First-principles data

| Crystal | Symmetry | Case | Theory | Volume [A^3/atom] | expt. |
|---|---|---|---|---|---|
| tetragonal Ba2Ca2As2O | #139 | - | DFT (PBEsol) | 26.1 | - |
| rhombohedral Mo3N2 | #166 | - | HSE06 hybrid DFT | 11.0 | - |
| cubic Ba2AlNbO6 | #225 | - | WC | 12.6 | - |
| trigonal Ag2CrO2 | #164 | - | r2SCAN meta-GGA | 13.0 | - |
| monoclinic K6Cu2IBr3 | #5 | - | DFT (PBEsol) | 37.1 | - |
| Ruddlesden-Popper Ba2ZrO4 | #139 | at 12 gigapascals | DFT (PBEsol) | 15.2 | Ba2ZrO4 (I4/mmm) at ambient pressure: volume = 17.16 Å³/atom (diffraction) |
| HfTiIr2Au2Ga2 | P-4m2 | - | r2SCAN meta-GGA | 16.0 | - |
| SrAgIn | Imm2 | -2.25% biaxial strain in the (001) plane | HSE12s | 27.7 | - |
| orthorhombic CsCuSe | #63 | -2.4% [100] uniaxial strain | MACE-MPA-0+D3(BJ) (machine-learned potential) | 35.0 | - |
| orthorhombic Fe2CoSn3 | #65 | - | r2SCAN meta-GGA | 18.3 | - |
| Ba4Tl3InP4 | Cm | - | DFT (PBEsol) | 30.8 | - |
| orthorhombic HfZr4 | #71 | under biaxial strain of -2% in the (010) plane | DFT (PBEsol) | 21.5 | - |
| monoclinic Li2MgTiSe4 | #10 | - | HSE06 hybrid DFT | 19.3 | - |
| LaLuO3 | Pnma | -1% biaxial strain in the (001) plane | PET-MAD-S 1.6 (machine-learned potential) | 14.3 | - |
| HfFeGa5 | P4/mmm | - | DFT (PBEsol) | 15.5 | - |
| CsScMnCl6 | P312 | - | revPBE0 | 34.3 | - |
| monoclinic CsK2RbAu2P2 | #6 | under biaxial strain of -2% in the (001) plane | DFT (PBEsol) | 29.3 | - |
| orthorhombic BaCaIr2Ge6 | #38 | at 6 gigapascals | HSE06 hybrid DFT | 19.2 | - |
| orthorhombic V2PtSi2 | #71 | - | HISS | 13.6 | - |
| hexagonal LaPdSi | #187 | - | r2SCAN meta-GGA | 22.6 | - |
| orthorhombic NbTaWMo | #35 | - | r²SCAN+SOC | 16.7 | - |
| trigonal AgAlS2 | #156 | under biaxial strain of +1.5% in the (0001) plane | WC | 18.3 | unstrained AgAlS2 (P3m1): volume = 18.14 Å³/atom (diffraction) |
| RbNaAg2Se2Te4 | C2 | - | HSE06 hybrid DFT | 33.0 | - |
| cuprite (Cu2O) | - | at 4 gigapascals | HSE06 hybrid DFT | 12.7 | Cu2O (Pn-3m) at ambient pressure: volume = 12.96 Å³/atom (diffraction) |